Computed values

At the hybrid DFT (HSE06) level, Ag4Sn2S2Te3Se [P1, no. 1] shows a calculated energy band gap of 0.65 eV.
According to DFT (PBEsol), Si7C [Pmm2] (+1.2% uniaxial strain along [010]) has a calculated energy band gap of 0.00 eV.
According to optB88-vdW, GaAlAsSb [R3m, no. 160] (-1% biaxial strain in the (0001) plane) has a calculated energy band gap of 0.00 eV.
According to MN12-SX, InGa5As6 [R3, no. 146] has a calculated energy band gap of 0.96 eV.
According to hybrid DFT (HSE06), CsGaSe2 [C2/c, no. 15] has a calculated energy band gap of 3.51 eV.
According to GW (G0W0@r²SCAN), CsAuS [Cmcm] has a calculated energy band gap of 3.08 eV.
According to hybrid DFT (HSE06), RbCuSe [I4/mmm, no. 139] has a calculated energy band gap of 2.26 eV.
At the hybrid DFT (HSE06) level, MgCd3S3Te [Pmn21] shows a calculated energy band gap of 2.35 eV.
At the DFT (PBEsol) level, Zr4Al7B [P-6m2, no. 187] shows a calculated energy band gap of 0.00 eV.
According to r²SCAN+D3(BJ), MgHgZnTe3 [Cm, no. 8] has a calculated energy band gap of 1.32 eV.
At the hybrid DFT (HSE06) level, AgIn5S4Se4 [P-42m] shows a calculated energy band gap of 1.22 eV.
According to DFT (r2SCAN), LaTiAlGe2 [I-4m2, no. 119] has a calculated energy band gap of 0.00 eV.
According to DD-RSH-CAM, Na3Ag3Sb2 [R-3m, no. 166] has a calculated energy band gap of 0.76 eV.
At the HSE12s level, Co6ZnGaSn4 [P6/mmm] (on the lattice of Co6ZnGaGe4) shows a calculated energy band gap of 0.00 eV.
At the DD-RSH-CAM level, KRb2VO4 [I-42m, no. 121] (at 2.5 GPa) shows a calculated energy band gap of 7.69 eV.
At the PBE0+SOC level, Ba3MoO6 [C2/m, no. 12] (+2% biaxial strain in the (010) plane, other dimensions held) shows a calculated energy band gap of 4.01 eV.
At the GW (G0W0@PBE) level, CsTiO6Cl [P312] shows a calculated energy band gap of 3.18 eV.
At the r²SCAN-L level, Fr2HfF6 [P-3m1, no. 164] shows a calculated energy band gap of 7.38 eV.
According to hybrid DFT (HSE06), TaPd [P4/nmm, no. 129] (+3% biaxial strain in the (001) plane) has a calculated energy band gap of 0.00 eV.
According to DFT-LDA, BaScSiF [P4/nmm] (+1.5% biaxial strain in the (100) plane, other dimensions held) has a calculated energy band gap of 0.46 eV.
At the HISS level, V2MoCr [Fm-3m] (+0.75% uniaxial strain along [110]) shows a calculated energy band gap of 0.00 eV.
According to r²SCAN0, ordered GaAs0.75Sb0.25 [I-42m, no. 121] has a calculated energy band gap of 1.72 eV. Experimentally, GaAs0.75Sb0.25 (alloy, F-43m) has a band gap of 1.08 eV (film, 300 K, photoemission).
At the hybrid DFT (HSE06) level, CrGe2 [P6222, no. 180] shows a calculated energy band gap of 1.15 eV.
At the HSE12s level, NbVMo2 [Imm2] shows a calculated energy band gap of 0.00 eV.
At the hybrid DFT (HSE06) level, Hg3SbI3 [Pm, no. 6] shows a calculated energy band gap of 0.86 eV.
At the DFT-LDA level, zircon-type BTaO4 shows a calculated energy band gap of 3.63 eV.
According to hybrid DFT (HSE06), CdHgSeTe [Pm, no. 6] (+0.8% uniaxial strain along [001]) has a calculated energy band gap of 0.50 eV.
At the SCAN level, TaPt [P4/nmm, no. 129] shows a calculated energy band gap of 0.00 eV. In the lab, TaPt (phase not stated) shows a band gap of 0 eV (a metal, no gap).
According to vdW-DF3-opt1, Ca2ScAuO6 [Fm-3m, no. 225] has a calculated energy band gap of 1.75 eV.
According to v2-sregTM, Ta2WMoC2 [Pm, no. 6] has a calculated energy band gap of 0.00 eV.
At the mBJ level, GaAlO3 [R32, no. 155] shows a calculated energy band gap of 6.13 eV. Experimentally, GaAlO3 (alloy, R-3c) has a band gap of 6.45 eV (film, XPS energy-loss onset).
According to sX-LDA, lithium bromide [P42/mnm, no. 136] has a calculated energy band gap of 5.55 eV. In experiments on LiBr (rock salt, Fm-3m), the band gap is 7.6 eV (mostly low-temperature values).